Computed values

DFT (LDA) run on C2Cl4N3P [Cmcm], at 1 GPa finished: hole effective mass (harmonic mean over directions) = 1.354 m₀
DFT-r2SCAN run on Be2CdZnSe4 [I-42m] finished: hole effective mass (harmonic mean over directions) = 0.348 m₀
DFT-r2SCAN run on Cd₅PbS₃Se₃ [P3m1, trigonal] finished: hole effective mass (harmonic mean over directions) = 0.461 m₀
optB88-vdW run on CsLi₃S₂ [P4̄m2, tetragonal] finished: hole effective mass (harmonic mean over directions) = 1.258 m₀
DFT-r2SCAN run on Ga₂AlSb₃ [Cm, monoclinic] finished: hole effective mass (harmonic mean over directions) = 0.098 m₀
DFT-r2SCAN run on LiNbOsSn [F4̄3m, cubic] finished: hole effective mass (harmonic mean over directions) = 0.481 m₀, G_Hill = 80.34 GPa, E_Hill = 209.4 GPa, C11 = 253.2 GPa, C12 = 139.9 GPa
DFT-r2SCAN run on C₁₆H₁₀ZnN₄O₂ [P1̄, triclinic], at 2 GPa finished: hole effective mass (harmonic mean over directions) = 1.998 m₀
DFT (LDA) run on BiOI, 2D sheet finished: hole effective mass (harmonic mean over directions) = 0.451 m₀
DFT-PBEsol run on YSc2Al2N5 [R3m] (remark: doubtful: the gap is so narrow that the bands may be inverted) finished: hole effective mass (harmonic mean over directions) = 0.432 m₀
optB88-vdW run on Ta₃NbO₁₀ [Cm, monoclinic] (remark: doubtful) finished: hole effective mass (harmonic mean over directions) = 2.178 m₀
GLLB-SC run on SiO₂ [P6₂22, hexagonal], -1.6% uniaxial deformation along [0001] (remark: doubtful) finished: hole effective mass (harmonic mean over directions) = 2.634 m₀
DFT (LDA) run on Y₂Se₃ [P3̄m1, trigonal] finished: hole effective mass (harmonic mean over directions) = 0.247 m₀, median energy of optical transitions = 4.264 eV
r2SCAN+D3(BJ) run on C₆H₉N₅Pd [P1̄, triclinic], at 2 GPa (remark: doubtful) finished: hole effective mass (harmonic mean over directions) = 3.022 m₀
DFT (LDA) run on MgCdZnSnS4 [I-4] finished: hole effective mass (harmonic mean over directions) = 0.712 m₀
rMS-RPBEl run on BaRa2Sc3Si3H3 [R3] (remark: doubtful) finished: hole effective mass (harmonic mean over directions) = 1.414 m₀
DFT-PBEsol run on zircon-type HfSiO₄, -0.5% uniaxial deformation along [001] (remark: doubtful: two programs disagree under PBEsol) finished: hole effective mass (harmonic mean over directions) = 2.203 m₀
PBEsol+D3 run on SrSiCl₆ [Fm3̄m, cubic], at the lattice parameters of BaSiCl₆ (remark: doubtful) finished: hole effective mass (harmonic mean over directions) = 2.688 m₀
mTASK run on Na₂TlNbO₄ [I4̄2m, tetragonal], -1% (110) biaxial strain finished: hole effective mass (harmonic mean over directions) = 2.038 m₀
r2SCAN+D3(BJ) run on Sc4Se3Te3 [R-3m], +1.5% biaxial strain in the (0001) plane, other dimensions held finished: hole effective mass (harmonic mean over directions) = 0.350 m₀, strain energy per atom = 3.932 meV per atom, ⟨σ_∥⟩ (tension positive) = 1.624 GPa
DFT-PBEsol run on Zn₃Al₂S₅Se [R3, rhombohedral] finished: hole effective mass (harmonic mean over directions) = 1.092 m₀, median energy of optical transitions = 6.052 eV
HLE17 run on Ag₂VPO₆ [C2/m, monoclinic], +2% (100) biaxial strain finished: hole effective mass (harmonic mean over directions) = 3.885 m₀
DFT (LDA) run on InGaN₂ [P3̄m1, trigonal] finished: hole effective mass (harmonic mean over directions) = 0.611 m₀
LAK run on Na₂ScBiSe₂S₂ [P2/m, monoclinic], +1.5% biaxial strain parallel to (001), zero out-of-plane strain finished: hole effective mass (harmonic mean over directions) = 0.461 m₀, median energy of optical transitions = 4.804 eV
DFT (LDA) run on LiAuAl₂Se₄ [I4̄2m, tetragonal] (remark: doubtful) finished: hole effective mass (harmonic mean over directions) = 0.825 m₀
DFT (LDA) run on MoS₂ [P6̄m2, hexagonal], at 2 GPa finished: hole effective mass (harmonic mean over directions) = 0.734 m₀; vs measured: MoS2 (2H, P63/mmc) at ambient pressure: hole mass 0.8 m_e (in the basal plane, 20 K, ARPES)
DFT-PBEsol run on RbIn₂TlSe₄ [P6̄m2, hexagonal] finished: hole effective mass (harmonic mean over directions) = 0.682 m₀
r2SCAN+D3(BJ)-ATM+SOC run on Al5N3As2 [C2] (remark: doubtful) finished: hole effective mass (harmonic mean over directions) = 1.377 m₀
DFT-PBEsol run on In₂AsPS₆ [Pmmm, orthorhombic] finished: hole effective mass (harmonic mean over directions) = 0.701 m₀, highest Gamma-point phonon wavenumber of the calculated cell = 609.6 cm⁻¹, ΔE vs. Imm2 order = 0.691 meV per atom
r2SCAN+D3(BJ) run on C₇H₉NO₂Se [P1, triclinic], at the lattice parameters of C₇H₉NO₂S (remark: doubtful) finished: hole effective mass (harmonic mean over directions) = 3.373 m₀
DFT-r2SCAN run on In4Al3As4P3 [R3m], at 6 GPa finished: hole effective mass (harmonic mean over directions) = 0.251 m₀
rMS-RPBEl run on Mg₂MnCl₆ [C2/m, monoclinic], FM (remark: doubtful) finished: hole effective mass (harmonic mean over directions) = 1.681 m₀
DFT-r2SCAN run on CsSrCO₃F [P6̄m2, hexagonal] (remark: doubtful) finished: hole effective mass (harmonic mean over directions) = 2.117 m₀